Calculated properties

| Compound | Symmetry | Theory | Remark | Result | experiment |
|---|---|---|---|---|---|
| CeNp3O8 | Cmmm | HSE06 | - | computed smallest direct band-gap energy Eg,dir 2.00 eV | - |
| tetragonal Na2SrEuF8 | I-4m2, No. 119 | HSE06 | - | computed smallest direct band-gap energy Eg,dir 0.71 eV | - |
| orthorhombic CsSmMgTe3 | Cmcm, No. 63 | HSE06 | 4f levels left out | computed smallest direct band-gap energy Eg,dir 2.43 eV; computed electronic band gap Eg with SOC included 2.06 eV; computed smallest direct gap including spin–orbit coupling (SOC) 2.18 eV | - |
| Fr2GeAs2 | Ibam | r2SCAN+rVV10 | - | computed smallest direct band-gap energy Eg,dir 1.34 eV; computed electronic band gap Eg with SOC included 1.04 eV; computed smallest direct gap including spin–orbit coupling (SOC) 1.34 eV | - |
| tetragonal Ba4La2Cu2O9 | P-4n2, No. 118 | HSE06 | - | computed smallest direct band-gap energy Eg,dir 3.55 eV | - |
| Cs3CrO4 | C2 | HSE06 | - | computed smallest direct band-gap energy Eg,dir 2.44 eV | - |
| tetragonal LiAgNp2O2Te2 | P-4m2, No. 115 | HSE06 | - | computed smallest direct band-gap energy Eg,dir 2.45 eV | - |
| RbUSbO6 | Imma | HSE06 | - | computed smallest direct band-gap energy Eg,dir 3.33 eV; computed electronic band gap Eg with SOC included 3.22 eV; computed smallest direct gap including spin–orbit coupling (SOC) 3.22 eV | - |
| Magnéli phase Ti6O11 | - | HSE06 | - | computed smallest direct band-gap energy Eg,dir 1.18 eV | - |
| PbSnTe2 | R-3m | HSE06 | - | computed smallest direct band-gap energy Eg,dir 0.66 eV; computed electronic band gap Eg with SOC included 0.06 eV; computed smallest direct gap including spin–orbit coupling (SOC) 0.06 eV | - |
| ZnSiSb2 | I-42d | HSE06 | - | computed smallest direct band-gap energy Eg,dir 1.39 eV; computed electronic band gap Eg with SOC included 0.97 eV; computed smallest direct gap including spin–orbit coupling (SOC) 1.20 eV | - |
| SrLaVO4 | Cc | r2SCAN+U | - | computed smallest direct band-gap energy Eg,dir 1.26 eV | - |
| monoclinic Tl2ZnI4 | P2_1, No. 4 | HSE06 | - | computed smallest direct band-gap energy Eg,dir 3.55 eV; computed electronic band gap Eg with SOC included 3.00 eV; computed smallest direct gap including spin–orbit coupling (SOC) 3.06 eV | - |
| trigonal K3InNp2O9 | P-3m1, No. 164 | HSE06 | - | computed smallest direct band-gap energy Eg,dir 3.51 eV | - |
| triclinic Zn2Fe(PO4)2 | P-1, No. 2 | HSE06 | - | computed smallest direct band-gap energy Eg,dir 3.78 eV | - |
| gamma-glycine (aminoethanoic acid) | - | r2SCAN+rVV10 | - | computed smallest direct band-gap energy Eg,dir 5.59 eV | optical gap 4.86 eV (UV-vis transmission) |
| triclinic C14H18N4O3 | P-1, No. 2 | HSE06 | - | computed smallest direct band-gap energy Eg,dir 4.34 eV; computed electronic band gap Eg with SOC included 4.31 eV | - |
| triclinic C16H15ClN2OS | P-1, No. 2 | r2SCAN+rVV10 | - | computed smallest direct band-gap energy Eg,dir 2.98 eV | - |
| monoclinic iron(II) metasilicate (FeSiO3) | P2_1/c, No. 14 | HSE06 | - | computed smallest direct band-gap energy Eg,dir 3.25 eV | - |
| cubic PtSnSe | P2_13, No. 198 | HSE06 | - | computed smallest direct band-gap energy Eg,dir 1.10 eV; computed electronic band gap Eg with SOC included 0.78 eV; computed smallest direct gap including spin–orbit coupling (SOC) 1.12 eV | - |
| matlockite-type BaBrF | P4/nmm | HSE06 | - | computed smallest direct band-gap energy Eg,dir 6.06 eV; computed electronic band gap Eg with SOC included 5.87 eV; computed smallest direct gap including spin–orbit coupling (SOC) 5.87 eV | band gap 8.3 eV (excitation spectrum threshold) |
| rhombohedral Ba2AsBr | R-3m, No. 166 | HSE06 | - | computed smallest direct band-gap energy Eg,dir 1.78 eV; computed electronic band gap Eg with SOC included 1.75 eV | - |
| monoclinic C4H6N10 | P2_1/c, No. 14 | HSE06 | - | computed smallest direct band-gap energy Eg,dir 2.31 eV; computed electronic band gap Eg with SOC included 2.30 eV | - |
| orthorhombic zinc monoarsenide (ZnAs) | Pbca, No. 61 | HSE06 | - | computed smallest direct band-gap energy Eg,dir 1.39 eV; computed electronic band gap Eg with SOC included 0.89 eV | band gap 0.9 eV (diffuse reflectance) |
| monoclinic Na2Tl2P2S6 | C2/m, No. 12 | HSE06 | - | computed smallest direct band-gap energy Eg,dir 2.92 eV; computed electronic band gap Eg with SOC included 2.33 eV; computed smallest direct gap including spin–orbit coupling (SOC) 2.76 eV | - |
| tetragonal AgHgInF6 | P4_2nm, No. 102 | HSE06 | - | computed smallest direct band-gap energy Eg,dir 2.23 eV; computed electronic band gap Eg with SOC included 2.04 eV; computed smallest direct gap including spin–orbit coupling (SOC) 2.15 eV | - |
| Li2FeWO6 | P1 | HSE06 | - | computed smallest direct band-gap energy Eg,dir 1.46 eV; computed electronic band gap Eg with SOC included 1.31 eV | - |
| BaFe2(PO4)2 | P3121 | HSE06 | - | computed smallest direct band-gap energy Eg,dir 3.61 eV | BaFe2(PO4)2 (R-3): optical gap 1.5 eV (optical spectroscopy) |
| tetragonal YCdCr2O8 | I-4m2, No. 119 | HSE06 | - | computed smallest direct band-gap energy Eg,dir 1.71 eV | - |
| monoclinic Ba5MnN5 | C2/m, No. 12 | HSE06 | - | computed smallest direct band-gap energy Eg,dir 0.56 eV | - |
| orthorhombic RbCaVF6 | Imma, No. 74 | r2SCAN+U | - | computed smallest direct band-gap energy Eg,dir 1.87 eV | - |
| orthorhombic UH2Te | Pmmn, No. 59 | HSE06 | - | computed smallest direct band-gap energy Eg,dir 1.09 eV | - |